Calculated properties

Task: estimate the DFT (PBEsol) result for RuRhAl₂ (P4/mmm).
Answer: volume 13.1 Å³ per atom

Task: estimate the rVV10 result for Pt2Si3C3Sn2 (P3m1).
Answer: volume 15.5 Å³ per atom

Task: estimate the DFT (PBEsol) result for ZnIn2S4 (Aem2).
Answer: volume 23.3 Å³ per atom
Experimentally, ZnIn2S4 (R3m) has a volume of 22.90 Å³/atom (diffraction).

Task: estimate the r2SCAN meta-GGA result for Cs2PtC2 (P-3m1).
Answer: volume 29.3 Å³ per atom
Measurements on it find a volume of 28.71 Å³/atom (diffraction).

Q: What does rigid-ion Morse (force field) give for Mg₂ZrSiO₆ (R3)?
A: The volume is 10.5 Å³ per atom.

Task: estimate the DFT (PBE) result for orthorhombic tridymite (silicon(IV) oxide) (C222₁) (uniaxial [100] strain of +2.4%).
Answer: volume 16.3 Å³ per atom
In experiments on unstrained SiO2 (C2221), the volume is 15.08 Å³/atom (diffraction).

Task: estimate the DFT (PBEsol) result for cubic disilver oxide.
Answer: volume 17.5 Å³ per atom
When it is measured, the volume is 17.98 Å³/atom (diffraction).

Task: estimate the SevenNet-l3i5 (machine-learned potential) result for CdMnTe₂ (I4̄2d) (remark: not the ground state).
Answer: volume 34.2 Å³ per atom

Task: estimate the r2SCAN+rVV10 result for ordered Hf₀.₅Zr₀.₅SSe (P3̄m1) (uniaxial [11̄00] strain of +3%).
Answer: volume 24.4 Å³ per atom

Task: estimate the PET-OMat-S (machine-learned potential) result for K2SnF6 (Fm-3m).
Answer: volume 18.2 Å³ per atom

Q: What does PBEsol+SOC give for CdZnO2 (P-4m2) (+1% biaxial strain in the (100) plane)?
A: The volume is 13.9 Å³ per atom.

Task: estimate the MACE-MPA-0 (machine-learned potential) result for ordered Ba₀.₅Ca₀.₅TiO₃ (Pmm2) (remark: doubtful: it relaxed to a cell whose proportions differ from the given one's by over 8%).
Answer: volume 13.2 Å³ per atom

Q: What does CHGNet 0.3.0 (machine-learned potential) give for Li₂NbBiO₆ (R3) (under biaxial strain of +2% in the (0001) plane)?
A: The volume is 13.4 Å³ per atom.

Task: estimate the DFT-LDA result for 2H beta-gallium monoselenide (initial structure: P63/mmc).
Answer: volume 23.9 Å³ per atom
When it is measured, the volume is 24.13 Å³/atom (diffraction).

Q: What does RPBE give for CdCrO₄ (cadmium(II) chromate) (I4₁/amd)?
A: The volume is 14.2 Å³ per atom.
When CdCrO4 (Cmcm) is measured, the volume is 14.29 Å³/atom (diffraction).

Q: What does DFT (PBE) give for CaCd₂P₂ (P3̄m1)?
A: The volume is 22.7 Å³ per atom.
As measured, it has a volume of 22.28 Å³/atom (diffraction).